compound; space group; system; functional; result; lab value
rhombohedral CsGeI₃; -; -; optB88-vdW; cell volume per atom 43.0 Å^3/atom; volume = 42.79 Å³/atom (293 K, diffraction)
La10OSe14; I41/acd; -; BLYP; cell volume per atom 28.9 Å^3/atom; volume = 26.52 Å³/atom (153 K, diffraction)
distorted inverse spinel LiCuVO₄; -; -; HSEsol; site-resolved spin magnetic moment of Cu 0.75 μB; ordered moment = 0.31 μB (orthorhombically distorted inverse spinel, single crystal, for Cu, elastic neutron diffraction)
CeS; Fm3̄m; -; revPBE; E_f -1.99 eV per atom; formation enthalpy = -459.4 kJ/mol (298 K)
CaGeO3 perovskite; Pnma; -; rev-vdW-DF2; cell volume per atom 10.6 Å^3/atom; volume = 10.32 Å³/atom (diffraction)
MgTa₂O₆; P4₂/mnm; -; PBE0; theoretical minimum vertical gap between the valence and conduction bands 5.26 eV; band gap = 4.28 eV (absorption edge in optical transmission)
BaMn₂As₂; I4/mmm; -; SCAN; site-resolved spin magnetic moment of Mn 3.87 μB; ordered moment = 3.88 μB (tetragonal ThCr2Si2-type, for Mn, 10 K, neutron powder diffraction)
olivine-type Mg₂GeSe₄; -; on the r2SCAN structure; r2SCANh; theoretical minimum vertical gap between the valence and conduction bands 2.59 eV; band gap = 2.02 eV (orthorhombic, single crystal)